DFT results

Calculations on tetragonal GeNi₄TiZn₂ (P4/mmm) (P4/mmm atomic arrangement with 33% mixed pairs) with HSE06 hybrid DFT yield a density of states within about 0.4 eV of the Fermi energy of 0.444 states/eV per atom.
Calculations on Pt3ZnSb2 (Cmcm) (on the lattice of Pt3BiSb2) with HSE06 hybrid DFT yield a density of states within about 0.4 eV of the Fermi energy of 0.338 states/eV per atom.
Calculations on r-Al₂Ti (biaxial ε∥ = +2%, (001) plane) with r2SCAN meta-GGA yield a density of states within about 0.4 eV of the Fermi energy of 0.423 states/eV per atom, a strain energy Es of 9.200 meV atom⁻¹ and a mean in-plane stress σ∥ (positive = tensile) of 4.569 GPa.
Calculations on orthorhombic Al₅TaTi₆ (Cmmm) with GGA-PBEsol yield a density of states within about 0.4 eV of the Fermi energy of 0.875 states/eV per atom.
With BEEF-vdW, we obtain for cubic B₆Co₂₁Ga₂ (Fm3̄m) a density of states within about 0.4 eV of the Fermi energy of 1.127 states/eV per atom, a spin polarisation near the Fermi level of -52.19 % and a largest atomic spin magnetic moment of 1.739 μ_B.
Calculations on cubic AsRhTh (P4̄3m) with GGA-PBEsol yield a density of states within about 0.4 eV of the Fermi energy of 0.929 states/eV per atom and a ΔE relative to the F4̄3m configuration of 563.3 meV atom⁻¹.
Calculations on Fe2Mo (P63/mmc) with vdW-DF2 (remark: doubtful) yield a density of states within about 0.4 eV of the Fermi energy of 1.161 states/eV per atom, a spin polarisation near the Fermi level of 12.03 % and a largest atomic spin magnetic moment of 1.180 μ_B.
With r2SCAN+D3(BJ)-ATM, we obtain for hexagonal Ge₃Ir₇Si (P6̄m2) a density of states within about 0.4 eV of the Fermi energy of 0.496 states/eV per atom.
Calculations on simple cubic As with SCAN+rVV10 (remark: doubtful) yield a density of states within about 0.4 eV of the Fermi energy of 0.294 states/eV per atom.
With GGA-PBEsol, we obtain for trigonal AlCo₇NiTa₃ (P3m1) a density of states within about 0.4 eV of the Fermi energy of 1.266 states/eV per atom, a spin polarisation near the Fermi level of -9.46 % and a largest atomic spin magnetic moment of 0.515 μ_B.
With HSEsol, we obtain for orthorhombic O₈Ta₃ (Pmma) (uniaxial [010] strain of -0.75%) a density of states within about 0.4 eV of the Fermi energy of 0.299 states/eV per atom, a strain energy Es of 1.258 meV atom⁻¹ and a σ (uniaxial, tension positive) of -4.280 GPa.
Calculations on orthorhombic RuSiTi (Pnma) (uniaxial [010] strain of +2%) with r2SCAN+D3(BJ) (remark: doubtful: the average over energy may be far from the value at the Fermi level itself, and can even change the other way) yield a density of states within about 0.4 eV of the Fermi energy of 0.420 states/eV per atom.
Calculations on orthorhombic AlFe₁₄Ge (Cmmm) with r2SCAN meta-GGA yield a density of states within about 0.4 eV of the Fermi energy of 0.619 states/eV per atom, a spin polarisation near the Fermi level of -40.72 % and a largest atomic spin magnetic moment of 2.854 μ_B.
With WC, we obtain for Cu5In2 (Cccm) (on the lattice of Ag5In2) (remark: doubtful: a control may not isolate what it is meant to, or may not be quite as described) a density of states within about 0.4 eV of the Fermi energy of 0.355 states/eV per atom.
With MGGAC, we obtain for hcp Fe (spin-parallel state) a density of states within about 0.4 eV of the Fermi energy of 0.968 states/eV per atom, a spin polarisation near the Fermi level of -76.17 % and a largest atomic spin magnetic moment of 2.615 μ_B. As measured, Fe (γ (fcc), Fm-3m) has an ordered moment of 0.7 μB (for Fe, approximate, metastable γ-Fe at low temperature).
With TASK, we obtain for rhombohedral C₂N₅Nb₄Ta₃ (R3m) (under 8 GPa pressure) a density of states within about 0.4 eV of the Fermi energy of 0.339 states/eV per atom.
Calculations on hexagonal C₃GaNb₄ (P6₃/mmc) (biaxial ε∥ = +0.8%, (0001) plane) with r2SCAN meta-GGA yield a density of states within about 0.4 eV of the Fermi energy of 0.308 states/eV per atom, a strain energy Es of 2.252 meV atom⁻¹ and a mean in-plane stress σ∥ (positive = tensile) of 3.581 GPa.
With DFT-LDA, we obtain for orthorhombic CrIn₂S₂Se₂ (Imma) (collinear AFM, moments changing sign from one (110) plane to the next) a density of states within about 0.4 eV of the Fermi energy of 0.327 states/eV per atom and a largest atomic spin magnetic moment of 3.569 μ_B.
Calculations on orthorhombic Bi (Pnma) with DFT-LDA (remark: doubtful) yield a density of states within about 0.4 eV of the Fermi energy of 0.471 states/eV per atom.
Calculations on Mo3Si4C7 (R3m) (at 7.5 GPa) with GGA-PBEsol yield a density of states within about 0.4 eV of the Fermi energy of 0.352 states/eV per atom.
Calculations on orthorhombic Au₂U (Cmmm) ((001) biaxial strain, ε∥ = +3%, ε⊥ = 0) with HSE06 hybrid DFT yield a density of states within about 0.4 eV of the Fermi energy of 0.584 states/eV per atom and a mean in-plane stress σ∥ (positive = tensile) of 7.272 GPa.
Calculations on Fe2Mn (C2/m) (+3% uniaxial strain along [010]) with HSE06 hybrid DFT yield a density of states within about 0.4 eV of the Fermi energy of 0.400 states/eV per atom and a largest atomic spin magnetic moment of 3.439 μ_B.
Calculations on Sr2LaMn2O7 (I4mm) (spins ferromagnetic) with SOGGA11 yield a density of states within about 0.4 eV of the Fermi energy of 0.167 states/eV per atom, a spin polarisation near the Fermi level of 24.40 % and a largest atomic spin magnetic moment of 3.104 μ_B. In the lab, Sr2LaMn2O7 (bilayer Ruddlesden-Popper, tetragonal, type-A AFM, I4/mmm) shows an ordered moment of 2.63 μB (for Mn, 20 K, single crystal neutron diffraction).
Calculations on trigonal Mo₃NbS₇Se (P3m1) with SOGGA yield a density of states within about 0.4 eV of the Fermi energy of 0.206 states/eV per atom.